Computed values

r2SCAN+rVV10 predicts that NaInSe2 (space group P-3m1, trigonal) (biaxial ε∥ = -2%, (0001) plane) has an energy difference ΔE with respect to the unstrained lattice of 7.485 meV per atom and an average in-plane normal stress (+ tensile, − compressive) of -2.604 GPa.
r2SCAN predicts that Zr2InC (space group R3m, rhombohedral) (constrained to the Nb2InC lattice) has a mean nearest-neighbour distance of 2.410 Å and an average nearest-neighbor distance at the 3-coordinate Zr site of 2.214 Å.
r2SCAN+SOC gives Mo2Ru4AgAl (space group R-3m, rhombohedral) a V/N of 14.5 Å³/atom.
r2SCAN predicts that Ti2AlO (space group P63/mmc) has a theoretical energy gap of 0.00 eV.
EAM (force field) predicts that WMo2Pt (space group Ama2, orthorhombic) has a minimum optical phonon frequency ω_min at the Γ point (imaginary modes negative) of 92.61 cm-1.
LDA predicts that Ca4Au2BiP (space group P2/m, monoclinic) has a theoretical energy gap of 0.00 eV.
PBEsol gives Ca4PCl5 (space group C2/m) (+2% uniaxial strain along [100], other dimensions held) (remark: without LO-TO splitting) a highest optical phonon frequency at Γ of 291 cm-1.
HSE06 gives LaScIn2O6 (space group R-3) (on the lattice of LaAlIn2O6) a theoretical minimum direct band gap of 4.857 eV.
HSE06 gives TaWO4 (space group P-42_1m, tetragonal) a theoretical energy gap of 0.00 eV.
PBEsol predicts that C5Sn3 (space group R3m, rhombohedral) has a ΔHf of 1.33 eV atom⁻¹.
DD-RSH-CAM gives alpha-lithium boron nitride (under 10 GPa pressure) a theoretical minimum direct band gap of 6.316 eV.
AM05 gives Al2BP3 (space group P3m1, trigonal) ((0001) biaxial strain, ε∥ = -1.5%, ε⊥ = 0) a theoretical minimum direct band gap of 1.421 eV.
PBEsol gives Mg3Y6Al2In (space group Immm, orthorhombic) an aggregate compressional wave velocity VP of 4.921 km/s, a polycrystalline transverse sound velocity of 2.867 km/s and a Debye characteristic temperature from elastic data of 325.5 K.
optB86b-vdW predicts that Mg2ZnCdPt2O8 (space group Imm2, orthorhombic) has a theoretical minimum direct band gap of 0.953 eV.
r2SCAN gives HfTiPd2Cu2Al2 (space group P-4m2, tetragonal) a lattice parameter along the a axis of 4.364 Å, a lattice parameter c of 6.249 Å, a density of 8.652 g/cc and a mean nearest-neighbour distance of 2.659 Å.
Experiment gives CdHgO2 (C2/m) a volume of 15.04 Å³/atom (diffraction). WC predicts that CdHgO2 (space group R-3m, rhombohedral) has a V/N of 16.3 Å³/atom.
HSE06 gives Lu2AsTe (space group R-3m, rhombohedral) a V/N of 25.3 Å³/atom.
In the lab, LiH2N (I-4) shows a formation enthalpy of -179.5 kJ/mol (powder, 298.15 K, National Bureau of Standards selected thermochemical value). r2SCAN+D3(BJ) gives LiH2N (space group P-42_1m, tetragonal) a ΔHf of -0.61 eV atom⁻¹.
mBEEF gives Ta3W2 (space group I4/mmm, tetragonal) a ΔHf of -0.09 eV atom⁻¹.
r2SCAN predicts that SnPb3O6 (space group R3, rhombohedral) (remark: doubtful: the cell and its end members may not have kept one structure) has a Pb2O3–Sn2O3 mixing energy (R-3 endmembers as reference) of 132.3 meV per atom.
r2SCAN predicts that bismuth telluride (Bi2Te3) (space group P2_1/m, monoclinic) has a mean radius of the first coordination shell around the tellurium site of 3.173 Å.
r2SCAN gives Si4C3Ge (space group Pmm2, orthorhombic) (under 12 GPa pressure) a lattice parameter along the a axis of 3.044 Å, a length of lattice vector b of 6.635 Å, a lattice parameter c of 4.580 Å, a density of 3.967 g/cc, a mean nearest-neighbour distance of 1.919 Å and a shortest center-to-vertex distance in the Ge coordination polyhedron of 2.259 Å.
HSE06 predicts that CaY2S3O (space group Cm) has a polycrystalline transverse sound velocity of 3.341 km/s and a Debye characteristic temperature from elastic data of 388.9 K.
HSE06 gives K2ThCl4IBr (space group Cm) a V/N of 38.1 Å³/atom.
MS1 predicts that Au2Cu2SnBi (space group I4mm, tetragonal) has an average DOS within approximately ±0.2 eV of the Fermi level of 0.301 states/eV per atom.
WC gives Ta3W4Ti (space group Pmm2) an average DOS within approximately ±0.2 eV of the Fermi level of 0.988 states/eV per atom.
r2SCAN gives Ru3CN2 (space group Amm2, orthorhombic) an average DOS within approximately ±0.2 eV of the Fermi level of 0.587 states/eV per atom.
PET-OMat-S+D3(BJ) (machine-learned potential) gives AgCd2AlS4 (space group I-42m, tetragonal) a stiffness matrix element C44 of 23.43 GPa, a νH of 0.378, an aggregate compressional wave velocity VP of 4.431 km/s, a polycrystalline transverse sound velocity of 1.965 km/s and a Debye characteristic temperature from elastic data of 232.4 K.
LAK gives LiAgAl2S4 (space group I-42m) a V/N of 20.9 Å³/atom.
PET-MAD-S 1.6 (machine-learned potential) predicts that Sn5SSeTe3 (space group Cm) has a V/N of 30.5 Å³/atom.
LDA predicts that WNi3Mg2 (space group P4/mmm) has a minimum optical phonon frequency ω_min at the Γ point (imaginary modes negative) of 97.25 cm-1.
r2SCAN gives CaPdO3 (space group P6_322, hexagonal) a minimum optical phonon frequency ω_min at the Γ point (imaginary modes negative) of 106.7 cm-1, a one-third of the trace of the high-frequency dielectric tensor of 5.126, a polarization-averaged long-wavelength refractive index of 2.264 and an extraordinary minus ordinary refractive index of 0.730.